* Hf2 Pt9 Ti1 (P-3m1): PBEsol (remark: without LO-TO splitting) highest optical phonon frequency at Γ 207 1/cm
* C4 Nb1 Ta1 Ti2 (Pmm2): MACE-MPA-0 (machine-learned potential) (remark: without LO-TO splitting) highest optical phonon frequency at Γ 672 1/cm
* Ag1 Bi1 O1 Se1 (P4/nmm): rVV10 (remark: without LO-TO splitting) highest optical phonon frequency at Γ 380 1/cm
* I4 Na2 Sr1 (C2/m): PBEsol (remark: without LO-TO splitting) highest optical phonon frequency at Γ 159 1/cm
* CrNi2Ag (P4/mmm): N12 (remark: without LO-TO splitting) highest optical phonon frequency at Γ 290 1/cm
* F4 Lu1 S4 Sc3 (I4mm), ε_biax = +0.75% in the (110) plane: PBEsol (remark: without LO-TO splitting) highest optical phonon frequency at Γ 423 1/cm
* Li2PbF6 (P-31m): PET-MAD-S 1.6 (machine-learned potential) (remark: without LO-TO splitting) highest optical phonon frequency at Γ 520 1/cm
* orthorhombic BaSi2 (Pnma), uniaxial ε_[010] = -3%, ε_⊥ = 0: PBEsol (remark: without LO-TO splitting) highest optical phonon frequency at Γ 491 1/cm; vs measured: BaSi2 (orthorhombic, Pnma): highest zone-centre phonon = 486 cm⁻¹ (film, Raman microscopy)
* Ag1 Ba2 (R-3m): PET-OMAD-S (machine-learned potential) (remark: without LO-TO splitting) highest optical phonon frequency at Γ 91 1/cm
* CaCdOS (P63mc): SG4 (remark: without LO-TO splitting) highest optical phonon frequency at Γ 538 1/cm
* TiNbMoZn (P4mm): HSE06 (remark: without LO-TO splitting) highest optical phonon frequency at Γ 281 1/cm
* Br1 K2 O1 Rb1 (P4/mmm): GAM (remark: without LO-TO splitting) highest optical phonon frequency at Γ 233 1/cm